Calculated properties

gold antimonide (Au$_{5}$Sb$_{2}$) in R$\bar{3}$m was studied in rev-vdW-DF2, where its average volume per atom equals 22 Å^3/atom. Within HSE06 hybrid DFT, beryllium phosphide (BeP$_{2}$) in Pna2$_{1}$ is found to have an average volume per atom of 16 Å^3/atom. Within r2SCAN meta-GGA, thallium mercury sulfide (Tl$_{2}$Hg$_{3}$S$_{4}$) in P$\bar{4}$3m is found to have an average volume per atom of 30 Å^3/atom. In the lab, Tl2Hg3S4 (C2/c) shows a volume of 25.07 Å³/atom (293 K, diffraction). Within r2SCAN meta-GGA, strontium calcium vanadium oxide (SrCaV$_{2}$O$_{6}$) in Pmn2$_{1}$ is found to have an average volume per atom of 11 Å^3/atom.